Calculated properties

Mg3Ge2 in P43212, Ga substituting for Ge, 1 in 16 by DFT (PBEsol) → electronic density of states near the Fermi level (within about 0.4 eV) 0.305 states/eV per atom
Ga3AlP2Sb2 in R3m by DFT (PBEsol) → electronic density of states near the Fermi level (within about 0.4 eV) 0.063 states/eV per atom
Bi2AsS2 in C2/m, (010) surface, 6.1 Å film by DFT (PBEsol) → surface energy 0.66 J/m^2
A15 V3Pt, lead incorporated on the platinum sublattice (Pb_Pt), 1/8 substitution by DFT-LDA (remark: doubtful: it includes the strain energy of another functional's geometry) → ΔE_sub 2.78 eV
NaO4I in C2/c, lithium incorporated on the sodium sublattice (Li_Na), 1/4 substitution by SCAN (remark: doubtful: it includes the strain energy of another functional's geometry) → ΔE_sub 0.26 eV
rubidium potassium sodium antimonide RbKNaSb in F-43m, (110) surface, d_slab = 11.5 Å by r2SCAN meta-GGA → electron affinity χ 1.90 eV
Ti3CoAl8 in P2/m, neutral Al vacancy (site 3 of 5), 24-atom cell, from the pure elements by HSE06 hybrid DFT (remark: doubtful: it includes the strain energy of another functional's geometry) → E_f 2.21 eV
magnesium iridium silicide Mg2IrSi2 in P4/mbm, (100) surface, d_slab = 9.3 Å by HSE06 hybrid DFT → theoretical E_gap 0.00 eV
Zn2SeTe in Pmm2, neutral Te-on-Zn antisite (next to 4 Te), 24-atom cell, from the pure elements by DFT-LDA (remark: doubtful: it includes the strain energy of another functional's geometry) → E_f 2.60 eV
intermetallic Ag7Al in Fm-3m, germanium incorporated on the aluminum sublattice (Ge_Al), 1/4 substitution by r2SCAN meta-GGA → a-axis length 8.174 Å, average distance from the dopant site to its 12 nearest neighbors 2.916 Å, change in cell volume per atom 0.388 %
magnesium niobium oxide Mg3Nb6O11 in P-3m1, germanium incorporated on the magnesium sublattice (Ge_Mg) (6-fold site), 1/6 substitution by r2SCAN meta-GGA → a-axis length 6.040 Å, lattice parameter c 7.593 Å, average distance from the dopant site to its 6 nearest neighbors 2.202 Å, change in cell volume per atom 1.405 %
intermetallic CaNi2Ga2 in I4/mmm, neutral calcium monovacancy (V_Ca), supercell size: 25 atoms by DFT (PBEsol) → electronic density of states near the Fermi level (within about 0.4 eV) 0.601 states/eV per atom
intermetallic Hf2Zn2Ga in P4/mbm, mercury incorporated on the gallium sublattice (Hg_Ga), 1/6 substitution by AM05 → electronic density of states near the Fermi level (within about 0.4 eV) 0.444 states/eV per atom
titanium silver carbide Ti7AgC8 in Fmmm, near configuration by HSE06 hybrid DFT (remark: doubtful: it includes the strain energy of another functional's geometry) → pair interaction energy E_int (negative values indicate attraction) -0.037 eV
strontium palladium phosphide SrPdP in P-6m2, (11-20) surface, d_slab = 10.2 Å by DFT (PBEsol) → electronic density of states near the Fermi level (within about 0.2 eV) 0.564 states/eV per atom
scandium iron tin oxide ScFe2SnO6 in R3, antimony incorporated on the tin sublattice (Sb_Sn), 1/4 substitution by r2SCAN meta-GGA → a-axis length 5.274 Å, lattice parameter c 13.97 Å, average distance from the dopant site to its 6 nearest neighbors 2.224 Å, change in cell volume per atom 0.648 %
calcium platinum silicide CaPtSi in P213, (001) surface, d_slab = 9.5 Å by rMS-RPBEl (remark: doubtful: it includes the strain energy of another functional's geometry) → surface energy 1.26 J/m^2
intermetallic Ta3W13 in Amm2, neutral tantalum monovacancy (V_Ta) (next to 1 Ta and 7 W), supercell size: 32 atoms by r²SCAN+SOC → electronic density of states near the Fermi level (within about 0.4 eV) 0.444 states/eV per atom
niobium titanium molybdenum carbide Nb2TiMoC4 in I-4m2 by HSE06 hybrid DFT → electronic density of states near the Fermi level (within about 0.4 eV) 0.343 states/eV per atom
intermetallic Co4NiCu(11-20) in P3m1, d_slab = 7.4 Å by vdW-DF (remark: doubtful: it includes the strain energy of another functional's geometry) → surface energy 2.38 J/m^2
Ba2MgSeO6 in Fm-3m by HSE06 hybrid DFT → average electron effective mass 0.34 mₑ
CuCo2As2O8(001) in P-1, d_slab = 12.4 Å by HSE06 hybrid DFT → mean distance to the closest neighbouring atom 1.744 Å, geometric slab thickness excluding atomic radii 11.06 Å, shortest nearest-neighbor distance 1.659 Å
ordered Sn0.375Si0.125Ge0.5 in Amm2, neutral tin monovacancy (V_Sn) (next to 2 Ge, 1 Si and 1 Sn), vs. pure elements, 32 atoms/cell by MACE-MPA-0 (machine-learned potential) (remark: doubtful: a label or description may not fit the structure that was computed) → E_f 1.01 eV
KTaO3 in R-3, (11-20) surface, 10.9 Å film by r²SCAN+SOC → theoretical direct gap Eg,dir 4.999 eV; vs experiment: bulk KTaO3 (Pm-3m): smallest direct gap 4.15 eV (295 K, spectroscopic ellipsometry)
intermetallic VRh in P4/mmm, zirconium incorporated on the vanadium sublattice (Zr_V), 1/16 substitution by r2SCAN meta-GGA → a-axis length 2.739 Å, lattice parameter c 3.641 Å, average distance from the dopant site to its 12 nearest neighbors 2.791 Å, change in cell volume per atom 1.950 %
HfGe2BiO8 in I-4m2 by SevenNet-0 (machine-learned potential) → heat of formation -1.95 eV per atom
yttrium manganese silicide YMn4Si2 in Cmmm, (110) surface, d_slab = 14.7 Å by optB88-vdW → work function Φ 4.88 eV
Ga2S2Te in I41md, iron incorporated on the gallium sublattice (Fe_Ga), 1/16 substitution by r2SCAN meta-GGA (remark: doubtful) → theoretical max. energy gap near EF 0.919 eV
palladium diselenide in Pa-3, magnesium incorporated on the palladium sublattice (Mg_Pd), 1/8 substitution by HSE06 hybrid DFT → electronic density of states near the Fermi level (within about 0.4 eV) 0.412 states/eV per atom
Zr6GeBi2 in P-62m by r²SCAN+SOC → theoretical E_gap 0.00 eV
Zn3S2Se(110) in Cmc21, d_slab = 7.6 Å by HSE12s → theoretical E_gap 3.70 eV
Al2PN in Cm by PET-MAD-S 1.6 (machine-learned potential) → minimum optical phonon frequency ω_min at the Γ point (imaginary modes negative) 148.0 cm-1